Compound & Symmetry & Case & Method & Remark & Result & observed \\
\hline
rock-salt CTa & - & - & r²SCAN & - & mean atomic volume 11 Å3/atom & volume = 11.04 Å³/atom (diffraction) \\
cubic NiSi$_2$ & Fm$\bar{3}$m & pressure: 6 GPa & PW91 & - & density of states N(E) averaged over approximately E$_F$ ± 0.2 eV 0.293 states/eV per atom; average v$_F$ 6.674 10⁵ m/s & - \\
CrIr3 & Pm-3m & - & MS2 & - & mean atomic volume 13 Å3/atom & - \\
cubic AlIn$_3$P$_4$ & P$\bar{4}$3m & - & SevenNet-0 (machine-learned potential) & - & mean atomic volume 25 Å3/atom & - \\
monoclinic AlInN$_3$Sc & Cm & Cm site ordering, fraction of unlike pairs = 29% & HSEsol & - & calculated band gap 2.8 eV & - \\
monoclinic Co$_6$CuNb$_3$W$_3$ & Cm & - & AM05 & doubtful: it includes the strain energy of another functional's geometry & formation energy from the elements -0.1 eV/atom & - \\
monoclinic GePtSiV & Pm & -3% (001) biaxial strain & LDA & - & density of states N(E) averaged over approximately E$_F$ ± 0.2 eV 0.635 states/eV per atom & - \\
Sn2HgSe3 & P-3m1 & - & PET-OMat-S (machine-learned potential) & - & K$_0$ 36 GPa & - \\
CsCl-type AgSc & - & - & LDA & - & elastic stiffness c44 50.92 GPa; Poisson's ratio (Voigt–Reuss–Hill average) 0.346; polycrystalline longitudinal elastic wave velocity v$_l$ 4.678 km/s; S-wave velocity of the polycrystalline material 2.272 km/s; elastic-constant Debye temperature T$_D$ 287.0 K & - \\
tetragonal AuO$_6$ScTi$_2$ & I$\bar{4}$2m & - & GGA-PBE & - & average electron effective mass 0.52 m_0 & - \\
trigonal CdO$_3$Zn$_2$ & P3m1 & - & LAK & - & calculated E$_g$ (direct) 0.649 eV & - \\
trigonal SSeSn & P3m1 & P3m1 site ordering, fraction of unlike pairs = 10% & PET-OMat-S+D3(BJ) (machine-learned potential) & - & mean atomic volume 24 Å3/atom & - \\